Simulation summary

r2SCAN+D3(BJ) gives GaTlSSe in P3m1 (+0.75% uniaxial strain along [1-100]) a cell volume per atom of 25.7 A^3/atom. r2SCAN meta-GGA predicts that YZn2AlGa in P4/nmm has a cell volume per atom of 18.0 A^3/atom. MACE-MPA-0 (machine-learned potential) predicts that SiAl2C in R-3m has a cell volume per atom of 14.3 A^3/atom. DFT-LDA predicts that As4GeS8 in F-43m (at 1.5 GPa) has a cell volume per atom of 21.2 A^3/atom. HSE06+D3(BJ) gives Pt3TaSe8 in C2/m (at 4 GPa) a cell volume per atom of 19.1 A^3/atom. GGA-PBEsol predicts that HfTi3CN3 in P4/mmm (+4.5% uniaxial strain along [110]) has a cell volume per atom of 10.3 A^3/atom. HSE06 hybrid DFT gives LiLuBaTe3 in P2_1/m a cell volume per atom of 33.1 A^3/atom. PET-OMat-S (machine-learned potential) predicts that CoFe3VZr in R3m has a cell volume per atom of 13.3 A^3/atom. optPBE-vdW predicts that C2H6Cd in P2_1/c (at 2 GPa) has a cell volume per atom of 9.5 A^3/atom. When C2H6Cd (P21/c) at ambient pressure is measured, the volume is 11.16 Å³/atom (150 K, diffraction). r2SCAN meta-GGA gives Pt3Ti2 in Cmcm a cell volume per atom of 15.6 A^3/atom. GGA-PBEsol gives Ta7SrO9 in P4/mmm a cell volume per atom of 12.5 A^3/atom. rev-vdW-DF2 predicts that CoFCl in P2_1/m (spins parallel) has a cell volume per atom of 15.8 A^3/atom. LDA+SOC predicts that WAs in I41md has a cell volume per atom of 15.7 A^3/atom. r2SCAN+D4 gives C4N5S3 in P-1 (+2% uniaxial strain along [010]) a cell volume per atom of 13.7 A^3/atom. As measured, unstrained C4N5S3 (P-1) has a volume of 14.26 Å³/atom (293 K, diffraction). GGA-PBEsol gives ZrCo2Si2 in I4/mmm a cell volume per atom of 13.2 A^3/atom. SevenNet-l3i5+D3(BJ) (machine-learned potential) gives SeO3 in P-421c (at 2 GPa) a cell volume per atom of 13.8 A^3/atom. Measurements on SeO3 (P-421c) at ambient pressure find a volume of 15.32 Å³/atom (diffraction).